Computed values

[GGA-PBEsol] NbCeO4 (C2/c): volume = 12.9 Å³ per atom; vs experiment: volume = 13.54 Å³/atom (100 K, diffraction)
[vdW-DF3-opt2] CuLa3 (P4/mmm): density of states within about 0.4 eV of the Fermi level = 1.236 states/eV per atom
[HSE06] Sn3Pd4SrBa2 (P-4m2), neutral Pd vacancy (site 2 of 3), supercell of 30 atoms: density of states within about 0.4 eV of the Fermi level = 0.497 states/eV per atom
[r2SCAN+D4] InCuAg4 (P3m1), (11-20) surface, film thickness 8.8 Å (remark: doubtful): density of states within about 0.2 eV of the Fermi level = 0.393 states/eV per atom
[HSE06] AgMnSe2 (P-3m1), (10-10) surface, 13.0 Å film: density of states within about 0.2 eV of the Fermi level = 0.199 states/eV per atom, spin polarisation near the Fermi level = 99.84 %, largest spin moment on one atom = 4.327 μB
[GGA-PBEsol] La2Ag2SiSn (P3m1): formation energy = -0.61 eV per atom
[LDA] In6PSb5 (C2), (100) surface, film thickness 13.6 Å: electron affinity = 4.23 eV
[r²SCAN] MgGa2 (P63/mmc), (0001) surface, 3.4 Å film: surface energy = 1.54 J/m²
[MACE-MPA-0 (machine-learned potential)] Ga2WSbO8 (Cmmm): volume = 11.3 Å³ per atom
[HSE06] Pt5Cr, (010) film, film thickness ~12 Å: calculated band gap = 0.00 eV
[r²SCAN] BaSrTiRuO6 (F-43m): calculated band gap = 0.00 eV
[GGA-PBEsol] MoIr2 (I41/amd), (001) surface, 11.5 Å film: work function = 5.10 eV
[HSE06] Y8SiAs4S3 (R-3m), Sb substituting for As (site 1 of 2), 1 in 8: density of states within about 0.4 eV of the Fermi level = 0.202 states/eV per atom
[r2SCAN+SOC] Ti5Ta3C4 (Cm), B substituting for C (next to 2 Ta and 4 Ti), 1 in 8 (remark: doubtful: it includes the strain energy of another functional's geometry): substitution energy = 1.02 eV
[r2SCAN+SOC] CuBaSi (P-6m2), (11-20) surface, film thickness 12.3 Å: surface energy = 0.80 J/m²
[r²SCAN] Bi3InAu2Pd10 (Pmmm): mean distance from Bi to its 12 nearest neighbours = 2.927 Å
[r²SCAN] AlWTi2 (Fm-3m), (110) surface, film thickness 11.1 Å: work function = 4.53 eV
[optPBE-vdW] HgCd2SeTe2 (Cm), Bi substitutional on Se, sublattice concentration 1/6: calculated gap between filled and empty levels = 0.000 eV
[GGA-PBEsol] NbNiB2 (Pnma), (001) surface, 4.1 Å film: surface energy = 3.23 J/m²
[r²SCAN] CoFeVTi (F-43m), (110) surface, film thickness 6.1 Å (remark: doubtful): work function = 4.41 eV
[HISS] GaAg3Y4 (R-3m), neutral Y vacancy (next to 7 Ag and 1 Ga), supercell of 32 atoms: density of states within about 0.4 eV of the Fermi level = 0.539 states/eV per atom
[r²SCAN] InAg6Ni3Sb (Cm): density of states within about 0.4 eV of the Fermi level = 0.472 states/eV per atom
[r²SCAN] Ag2LaMg (P63/mmc), (10-10) surface, film thickness 8.3 Å: surface energy = 1.09 J/m²
[r²SCAN] Ca2Zn3Al (P63/mmc): formation energy = -0.33 eV per atom
[r2SCAN+D3(BJ)] ScHI2 (R3m) (remark: doubtful): electron effective mass = 1.07 electron masses
[r²SCAN] PtRb2Br2I4 (I4/mmm): calculated widest gap near the Fermi level = 0.615 eV, calculated gap between filled and empty levels = 0.615 eV
[HSE06] In3Mg4 (P63/m), (0001) surface, film thickness 13.2 Å (remark: doubtful: it includes the strain energy of another functional's geometry): surface energy = 0.42 J/m²
[r²SCAN] Hg3Ce (P63/mmc) (remark: doubtful): formation energy = -0.41 eV per atom
[RS-DDH] MgCu2SiSe4 (I-42m), Ge substituting for Si, 1 in 4: calculated widest gap near the Fermi level = 1.532 eV, calculated gap between filled and empty levels = 1.532 eV
[HSE06] ordered Hg0.2Zn0.8S0.2Te0.8 (R3m), (11-20) surface, film thickness 4.3 Å: mean distance to the nearest neighbour = 2.507 Å, distance between the film's outermost nuclei = 3.010 Å, shortest distance between two atoms = 2.269 Å
[MACE-MPA-0+D3(BJ) (machine-learned potential)] BiTe2 (C2/m): formation energy = -0.14 eV per atom
[r2SCAN+SOC] Y6SiAs2Se3 (C2/m), neutral As vacancy, supercell of 36 atoms: density of states within about 0.4 eV of the Fermi level = 0.313 states/eV per atom